Simulation summary

crystal	symmetry	system	experiment	method	remark	calculated energy band gap [eV]
ordered MgGe0.5Si0.5N2	No. 7	-	-	GGA-PBEsol	-	3.62
WMoO6	P4/mmm	at 16 GPa	-	r²SCAN	-	0.24
Na2La2Ti3O10	I4/mmm	+4.5% biaxial strain in the (001) plane	unstrained Na2La2Ti3O10 (I4/mmm): band gap 3.5 eV (powder)	GGA-PBEsol	-	1.79
Ga2AlP3	No. 156	-	-	GW (G0W0@LDA)	-	2.26
fcc Cu	-	biaxial ε_∥ = -3%, (110) plane	unstrained Cu (Fm-3m): band gap 0 eV (a metal, no gap)	GGA-PBE	-	0.00
Ag2NiSn	No. 6	ε_biax = +3.6% in the (001) plane, all other strains zero	-	GGA-PBE	-	0.00
Tl3GeF7	No. 127	biaxial ε_∥ = -1.6%, (001) plane	-	LDA	-	3.35
BaPbSn2O6	I-42m	-	-	HSE06@PBE	-	2.23
ordered HgSe0.8Te0.2	No. 119	uniaxial strain ∥ [001]: +2%, transverse dimensions constant	-	B3LYP	-	0.00
InN	No. 205	-	InN (P63mc): band gap 0.7 eV (300 K, direct)	r²SCAN	-	0.00
WS3	No. 221	biaxial ε_∥ = +1.2%, (111) plane	-	PBE0	-	0.00
CaI2	-	sheet	-	rSCAN	-	4.27
Y3Si6N11	No. 100	at 4.5 gigapascals	-	HSE06@PBE	-	4.42
In6GaSbAs6	No. 160	-	-	r2SCAN+rVV10	-	0.00
Hf2SnSiO8	I-4m2	-1% biaxial strain in the (001) plane	-	PBE0@PBE	-	6.10
NaYGe2O6	No. 123	-	-	HSE06@PBE	-	2.71
ordered Hf0.5Zr0.5O2	No. 115	shear strain of +1.12% between the [110] and [001] directions	-	GW (G0W0@PBEsol)	-	5.95
Hg3SeTe2	No. 156	-	-	RPBE	-	0.00
beta-Ge3N4	P63/m	+1.5% biaxial strain in the (0001) plane	-	GGA-PBE	-	1.66
high quartz (SiO2)	-	biaxial ε_∥ = -1.2%, (0001) plane	unstrained SiO2 (hexagonal, P3121): band gap 8.9 eV (direct)	GGA-PBE	-	5.64
Sn2PtS2Se4	-	sheet	-	HSE06@PBE	-	1.73
Hf5P5O2	No. 12	-	-	GGA-PBEsol	-	0.00
ZrSiO4	No. 115	-	ZrSiO4 (body-centred tetragonal, I41/amd): band gap 6.5 eV (approximate experimental value)	GGA-PBE	-	1.98
MgSr2TeO6	P4/mmm	at 4 GPa	-	HSE03	-	0.22
Cs2LiSbCl6	P4/mmm	P4/mmm order with 67% unlike pairs	-	HSE06@PBE	-	1.75
SrSnO2	No. 160	-	-	PBE0@PBE	-	3.36
MgNiFe4O8	No. 160	ε_biax = -2.4% in the (0001) plane, all other strains zero	MgNiFe4O8 (alloy, Fd-3m): band gap 1.85 eV (nanostructure, diffuse reflectance)	r²SCAN	not the ground state	0.53
Cd3Al2Ge3C2	No. 187	at 3 gigapascals	-	r2SCAN+D3(BJ)	-	0.00
KBiO2	R-3m	-	-	PBEsol0	-	2.45
ordered InP0.2As0.6Sb0.2	No. 8	-	-	revPBE	-	0.00
GeZnO2	No. 156	-	-	HSE06	-	1.63
SnSe	-	two-dimensional (2D) nanosheet, +1% in-plane biaxial strain	-	HSE06@PBE	-	1.19